{"compound": "MgCd2TeO6", "space_group": "Fm-3m", "method": "CHGNet 0.3.0 (machine-learned potential)", "volume [Å3/atom]": 12}
{"compound": "ZnAl2CGe", "space_group": "No. 156", "method": "DFT-PBE", "electronic density of states near the Fermi level (within about 0.2 eV) [states/eV per atom]": 0.428}
{"compound": "AlBN2", "space_group": "No. 187", "method": "rev-vdW-DF2", "volume [Å3/atom]": 13}
{"compound": "InAlPAs", "space_group": "Pmm2", "system": "+4.5% shear strain between [100] and [001]", "method": "DFT-PBEsol", "avg. NN distance rNN [angstrom]": 2.442, "smallest first-neighbour distance of arsenic [angstrom]": 2.460, "maximum distance from As to its first-shell neighbors [angstrom]": 2.621}
{"compound": "SnSi", "space_group": "Pmma", "method": "PET-OMAD-S (machine-learned potential)", "B0 [GPa]": 58}
{"compound": "InGaN2", "space_group": "No. 156", "system": "applied [0001]–[1-100] shear of +3.6%", "method": "GFN1-xTB (tight binding)", "remark": "without LO-TO splitting", "highest phonon wavenumber at q = 0 (without LO–TO splitting) [cm-1]": 465}
{"compound": "willemite-II silicon nitride", "space_group": "No. 220", "method": "DFT-PBEsol", "calculated lowest direct band-gap energy E_dir [eV]": 4.093, "experiment": "Si3N4 (cubic spinel, Fd-3m): band gap = 4.8 eV (powder, soft X-ray absorption and emission spectroscopy)"}
{"compound": "lanthanum yttrium oxide (LaYO3)", "space_group": "No. 167", "method": "DFT-r2SCAN", "density ρ [g/cm3]": 5.931, "avg. NN distance rNN [angstrom]": 2.259, "unit-cell edge length a [angstrom]": 6.052, "c [angstrom]": 14.61, "⟨d⟩ from the Y site to its 6 NNs [angstrom]": 2.246}
{"compound": "AuCuI2", "space_group": "No. 160", "system": "under an applied pressure of 1.5 GPa", "method": "PBE+D3(BJ)", "calculated band gap [eV]": 0.3}
{"compound": "BaRh2B2", "space_group": "I4/mmm", "method": "MS2", "electronic density of states near the Fermi level (within about 0.2 eV) [states/eV per atom]": 0.233}
{"compound": "Y2AlInN4", "space_group": "No. 160", "method": "LAK", "hole effective mass mh* harmonically averaged over directions [mₑ]": 0.696}
{"compound": "TiAgPt2", "space_group": "No. 123", "system": "at the lattice parameters of TiAgAl2", "method": "DFT-PBEsol", "net magnetic moment μ [μB per atom]": 0.2}
{"compound": "1T-HfS2", "space_group": "P-3m1", "system": "-3% biaxial strain in the (0001) plane, other dimensions held", "method": "DFT (LDA)", "remark": "without LO-TO splitting", "highest phonon wavenumber at q = 0 (without LO–TO splitting) [cm-1]": 360, "experiment": "unstrained HfS2 (P-3m1): highest zone-centre phonon = 336 cm⁻¹ (single crystal, Raman scattering)"}
{"compound": "Y2ScAlN4", "space_group": "No. 10", "system": "under an applied pressure of 6 GPa", "method": "DFT-PBEsol", "volume [Å3/atom]": 12}
{"compound": "CdZn2SSe2", "space_group": "P3m1", "system": "at 1 GPa", "method": "DFT-r2SCAN", "ε∞ (isotropic average)": 6.090}
{"compound": "KScZr2O6", "space_group": "No. 25", "method": "MACE-MPA-0 (machine-learned potential)", "minimum optical phonon frequency ω_min at the Γ point (imaginary modes negative) [cm-1]": 71.31}
{"compound": "RhAuBi4", "space_group": "I422", "method": "MACE-MPA-0 (machine-learned potential)", "formation energy from the elements [eV/atom]": 0.0}
{"compound": "Zn4S3O", "space_group": "No. 156", "system": "biaxially strained by -1% in the (0001) plane", "method": "DFT-PBEsol", "out-of-plane strain normal to (0001) [%]": 0.736}
{"compound": "RbFeBr4", "space_group": "No. 123", "method": "LDA+U", "maximum atom-resolved spin moment [Bohr magnetons]": 3.815}
{"compound": "PbSrHf2O6", "space_group": "Amm2", "system": "on the lattice of BaSrHf2O6", "method": "DFT-PBEsol", "calculated band gap [eV]": 3.5}
{"compound": "Pb2Si3CGe4", "space_group": "No. 160", "method": "DFT-r2SCAN", "electronic density of states near the Fermi level (within about 0.2 eV) [states/eV per atom]": 0.208}
{"compound": "Ga5PAs4", "space_group": "No. 160", "method": "SevenNet-l3i5 (machine-learned potential)", "formation energy from the elements [eV/atom]": -0.4}
{"compound": "yttrium niobate (YNbO4)", "space_group": "No. 115", "method": "DFT-PBE", "remark": "without LO-TO splitting", "highest phonon wavenumber at q = 0 (without LO–TO splitting) [cm-1]": 627, "experiment": "YNbO4 (M fergusonite (monoclinic), C2/c): highest zone-centre phonon = 832 cm⁻¹ (Raman-active modes only, Raman spectroscopy)"}
{"compound": "HfTi2TaSi4", "space_group": "No. 47", "system": "under an applied pressure of 16 GPa", "method": "DFT-r2SCAN", "electronic density of states near the Fermi level (within about 0.2 eV) [states/eV per atom]": 0.470}